GFN1-xTB (tight binding) run on ordered Sn0.125Si0.875 in P-4m2 finished: V/N = 23.0 Å^3/atom
LDA run on trigonal Te in P3_121, uniaxial [11-20] strain of -0.75% finished: V/N = 32.0 Å^3/atom [expt.: unstrained Te (P3121): volume 33.94 Å³/atom (diffraction)]
MACE-MPA-0+D3(BJ) (machine-learned potential) run on AuI in P4_2/ncm finished: V/N = 31.6 Å^3/atom [expt.: volume 32.48 Å³/atom (diffraction)]
PET-OMat-S (machine-learned potential) run on Ga4Sb3As in Cm finished: V/N = 28.5 Å^3/atom
GGA-PBE run on TaAlO4 in P-4m2 finished: V/N = 10.0 Å^3/atom [expt.: TaAlO4 (C2/m): volume 11.73 Å³/atom (diffraction)]
GGA-PBEsol run on PbSnZr2O6 in P4/mmm finished: V/N = 14.2 Å^3/atom
SevenNet-0 (machine-learned potential) run on AlNi4Y in P-6m2 finished: V/N = 14.2 Å^3/atom
PBE+D3(BJ) run on Cu2ZnSnSe4 in I-42m finished: V/N = 23.1 Å^3/atom [expt.: volume 22.93 Å³/atom (diffraction)]
MACE-MPA-0+D3(BJ) (machine-learned potential) run on ordered Zr1.5Ti0.5O3Se in Pm, at p = 6 GPa finished: V/N = 14.2 Å^3/atom
MACE-MPA-0 (machine-learned potential) run on NbYO4 in I-4m2, (100) in-plane biaxial strain of +2.4% finished: V/N = 15.8 Å^3/atom [expt.: unstrained NbYO4 (C2/c): volume 12.36 Å³/atom (diffraction)]
MACE-MPA-0 (machine-learned potential) run on Zn2NaGe2 in I4/mmm, uniaxial [001] strain of -1% finished: V/N = 19.8 Å^3/atom
GGA-PBE run on Cu2InGaO4 in Pnnm, -1% biaxial strain in the (100) plane finished: V/N = 12.7 Å^3/atom